Al2CN2Si (Cmc21, No. 36)
functional: G0W0@r2SCAN
G0W0-corrected r2SCAN minimum direct band gap: 5.45 eV
Eg,dir − Eg (G0W0 on r2SCAN): 0.43 eV

BO4P (Pc, No. 7)
functional: G0W0@r2SCAN
G0W0-corrected r2SCAN minimum direct band gap: 11.17 eV
Eg,dir − Eg (G0W0 on r2SCAN): 0.24 eV

Ba2GaNbO6 (Fm-3m, No. 225)
functional: G0W0@r2SCAN
G0W0-corrected r2SCAN minimum direct band gap: 5.12 eV
Eg,dir − Eg (G0W0 on r2SCAN): 0.03 eV

Li2O4SiZn (Pmn21, No. 31), start: r²SCAN
functional: G0W0@r2SCAN
G0W0-corrected r2SCAN minimum direct band gap: 7.20 eV
Eg,dir − Eg (G0W0 on r2SCAN): 0.04 eV

K3S4Sb (I-43m, No. 217)
functional: G0W0@r2SCAN
G0W0-corrected r2SCAN minimum direct band gap: 4.51 eV
Eg,dir − Eg (G0W0 on r2SCAN): 0.22 eV

CLi2O3 (Cmc21, No. 36), start: r²SCAN
functional: G0W0@r2SCAN
G0W0-corrected r2SCAN minimum direct band gap: 9.65 eV
Eg,dir − Eg (G0W0 on r2SCAN): 0.24 eV
experimental value: CLi2O3 (C2/c): optical gap = 7.5 eV (roughly, between 7.1 and 7.6 eV by the onset's assumed shape, at 295 K, by reflection electron energy loss spectroscopy)

half-Heusler HfIrSb (F-43m, No. 216), start: r²SCAN
functional: G0W0@r2SCAN
G0W0-corrected r2SCAN minimum direct band gap: 1.50 eV
Eg,dir − Eg (G0W0 on r2SCAN): 0.00 eV

HK3O8S2 (C2/c, No. 15)
functional: G0W0@r2SCAN
G0W0-corrected r2SCAN minimum direct band gap: 9.47 eV
Eg,dir − Eg (G0W0 on r2SCAN): 0.00 eV

KHSO4 (Pna21)
functional: G0W0@r2SCAN
G0W0-corrected r2SCAN minimum direct band gap: 9.78 eV
Eg,dir − Eg (G0W0 on r2SCAN): 0.04 eV

CsBrF6 (R-3)
functional: G0W0@r2SCAN
G0W0-corrected r2SCAN minimum direct band gap: 7.42 eV
Eg,dir − Eg (G0W0 on r2SCAN): 0.00 eV

Na3O4V (P63mc, No. 186), start: r²SCAN
functional: G0W0@r2SCAN
G0W0-corrected r2SCAN minimum direct band gap: 6.71 eV
Eg,dir − Eg (G0W0 on r2SCAN): 0.00 eV

AlF6Li2Na (R3, No. 146), start: r²SCAN
functional: G0W0@r2SCAN
G0W0-corrected r2SCAN minimum direct band gap: 13.54 eV
Eg,dir − Eg (G0W0 on r2SCAN): 0.11 eV

CdNaRbSe2 (I-4m2, No. 119), start: r²SCAN
functional: G0W0@r2SCAN
G0W0-corrected r2SCAN minimum direct band gap: 2.61 eV
Eg,dir − Eg (G0W0 on r2SCAN): 0.00 eV

CsHoS2 (R-3m, No. 166)
functional: G0W0@r2SCAN
remark: 4f levels left out
G0W0-corrected r2SCAN minimum direct band gap: 4.43 eV
Eg,dir − Eg (G0W0 on r2SCAN): 0.63 eV

KLiMgSe2 (I-4m2)
functional: G0W0@r2SCAN
G0W0-corrected r2SCAN minimum direct band gap: 4.65 eV
Eg,dir − Eg (G0W0 on r2SCAN): 0.21 eV

spinel CdIn2S4, start: r²SCAN
functional: G0W0@r2SCAN
G0W0-corrected r2SCAN minimum direct band gap: 2.65 eV
Eg,dir − Eg (G0W0 on r2SCAN): 0.15 eV
experimental value: smallest direct gap = 2.62 eV (spinel, 300 K, allowed transition, optical)

Cl2Cs2O4Os (R3m, No. 160), start: r²SCAN
functional: G0W0@r2SCAN
G0W0-corrected r2SCAN minimum direct band gap: 4.61 eV
Eg,dir − Eg (G0W0 on r2SCAN): 0.00 eV

BeO8SiV2 (P-4, No. 81), start: r²SCAN
functional: G0W0@r2SCAN
G0W0-corrected r2SCAN minimum direct band gap: 6.12 eV
Eg,dir − Eg (G0W0 on r2SCAN): 0.00 eV

NaOCN (R3m), start: r²SCAN
functional: G0W0@r2SCAN
G0W0-corrected r2SCAN minimum direct band gap: 8.46 eV
Eg,dir − Eg (G0W0 on r2SCAN): 0.21 eV

CaH3N (I41md, No. 109)
functional: G0W0@r2SCAN
G0W0-corrected r2SCAN minimum direct band gap: 6.97 eV
Eg,dir − Eg (G0W0 on r2SCAN): 0.00 eV

CaO2 (Pna21, No. 33), start: r²SCAN
functional: G0W0@r2SCAN
G0W0-corrected r2SCAN minimum direct band gap: 7.04 eV
Eg,dir − Eg (G0W0 on r2SCAN): 0.00 eV

Br4MoO (I4, No. 79), start: r²SCAN
functional: G0W0@r2SCAN
G0W0-corrected r2SCAN minimum direct band gap: 1.49 eV
Eg,dir − Eg (G0W0 on r2SCAN): 0.00 eV

Al2Se4Sr (Ama2, No. 40), start: r²SCAN
functional: G0W0@r2SCAN
G0W0-corrected r2SCAN minimum direct band gap: 4.69 eV
Eg,dir − Eg (G0W0 on r2SCAN): 0.08 eV

H2LiO4P (C2, No. 5)
functional: G0W0@r2SCAN
G0W0-corrected r2SCAN minimum direct band gap: 9.81 eV
Eg,dir − Eg (G0W0 on r2SCAN): 0.56 eV